Computed values

Crystal	Space group	Method	Remark	Result	measured
NiGa	No. 198	the RPA on formation and cohesion (on PBEsol's orbitals)	-	ACFDT-RPA formation energy -0.41 eV/atom	NiGa (Pm-3m): formation enthalpy = -89.7 kJ/mol (give or take 0.02, by high-temperature direct synthesis calorimetry)
Mg$_4$CoNi$_3$Si$_4$	No. 6	the RPA on formation and cohesion (on PBEsol's orbitals)	from ferromagnetic hcp Co	ACFDT-RPA formation energy -0.39 eV/atom	-
beta-lithium nitride	No. 194	the RPA on formation and cohesion (on PBEsol's orbitals)	-	ACFDT-RPA formation energy -0.42 eV/atom; RPA cohesive energy 2.73 eV/atom	Li3N (P6/mmm): formation enthalpy = -164 kJ/mol, or -0.425 eV/atom
gallium arsenide (GaAs)	-	the RPA on formation and cohesion (on PBEsol's orbitals)	-	ACFDT-RPA formation energy -0.42 eV/atom; RPA cohesive energy 3.15 eV/atom	formation enthalpy = -71 kJ/mol (298 K), cohesive energy = 3.26 eV per atom (bulk 3D crystal)
TiNbC$_2$	No. 166	the RPA on formation and cohesion (on PBEsol's orbitals)	from hcp Ti	ACFDT-RPA formation energy -0.83 eV/atom	-
Nb5GeB2	I4/mcm	the RPA on formation and cohesion (on PBEsol's orbitals)	-	ACFDT-RPA formation energy -0.69 eV/atom	-
K2PtH6	Fm-3m	the RPA on formation and cohesion (on PBE's orbitals)	-	ACFDT-RPA formation energy -0.40 eV/atom	-
Y$_2$PtSi$_3$	No. 69	the RPA on formation and cohesion (on PBEsol's orbitals)	-	ACFDT-RPA formation energy -1.03 eV/atom	-
D019 MoIr$_3$	-	the RPA on formation and cohesion (on PBEsol's orbitals)	-	ACFDT-RPA formation energy -0.38 eV/atom	-
YScPt$_2$	No. 123	the RPA on formation and cohesion (on PBEsol's orbitals)	-	ACFDT-RPA formation energy -1.23 eV/atom	-
Li$_2$Sr$_2$BN$_3$	No. 166	the RPA on formation and cohesion (on PBEsol's orbitals)	-	ACFDT-RPA formation energy -0.83 eV/atom; RPA cohesive energy 4.07 eV/atom	-
ScPtSi	No. 62	the RPA on formation and cohesion (on PBEsol's orbitals)	-	ACFDT-RPA formation energy -1.20 eV/atom	-
Li$_2$CuSb	No. 216	the RPA on formation and cohesion (on PBEsol's orbitals)	-	ACFDT-RPA formation energy -0.51 eV/atom; RPA cohesive energy 2.72 eV/atom	-
ZrNbC$_2$	No. 166	the RPA on formation and cohesion (on PBEsol's orbitals)	from hcp Zr	ACFDT-RPA formation energy -0.87 eV/atom	-
IrB	P-6m2	the RPA on formation and cohesion (on PBEsol's orbitals)	-	ACFDT-RPA formation energy -0.16 eV/atom	-
YPtAl$_2$	No. 63	the RPA on formation and cohesion (on PBEsol's orbitals)	-	ACFDT-RPA formation energy -1.05 eV/atom	-